Simulation summary

K2ZrO3 [Cmc2_1]; HSE; wavenumber of the most intense infrared band (HSE06): 363 cm⁻¹; IR intensity of the strongest mode (HSE06): 1362 km/mol per formula unit; volume-normalized sum of all IR mode intensities calculated with HSE06: 30.89 km/mol per Å³; HSE06 intensity of the strongest IR band as a share of the total IR intensity: 41 %; maximum phonon frequency ω_max at Γ (HSE06, no NAC): 740 cm⁻¹
LuScO3 [R-3]; HSE; wavenumber of the most intense infrared band (HSE06): 310 cm⁻¹; IR intensity of the strongest mode (HSE06): 1879 km/mol per formula unit; volume-normalized sum of all IR mode intensities calculated with HSE06: 74.58 km/mol per Å³; HSE06 intensity of the strongest IR band as a share of the total IR intensity: 40 %; maximum phonon frequency ω_max at Γ (HSE06, no NAC): 635 cm⁻¹
delafossite CuGaO2; HSE; wavenumber of the most intense infrared band (HSE06): 379 cm⁻¹; IR intensity of the strongest mode (HSE06): 1386 km/mol per formula unit; volume-normalized sum of all IR mode intensities calculated with HSE06: 47.57 km/mol per Å³; HSE06 intensity of the strongest IR band as a share of the total IR intensity: 66 %; maximum phonon frequency ω_max at Γ (HSE06, no NAC): 729 cm⁻¹; vs measured: highest zone-centre phonon 729 cm⁻¹ (rhombohedral delafossite, Raman spectroscopy)
Cu2AlRhO4 [P-3m1]; HSE (remark: with a line 91% as strong at 595 cm⁻¹); wavenumber of the most intense infrared band (HSE06): 426 cm⁻¹